First-principles data

Task: estimate the DFT (r2SCAN) result for cubic gadolinium gallium garnet in Ia-3d.
Answer: volume 11.8 Å³ per atom
When it is measured, the volume is 11.87 Å³/atom (diffraction).

Q: What does r2SCAN+rVV10 give for monoclinic In4SbAs3 in P21/m?
A: The volume is 29.4 Å³ per atom.

Q: What does DFT (r2SCAN) give for tetragonal manganese mononitride in I4/mmm?
A: The volume is 10.2 Å³ per atom.

Q: What does DFT (r2SCAN) give for tetragonal FeIn2 in P4/mmm?
A: The volume is 20.8 Å³ per atom.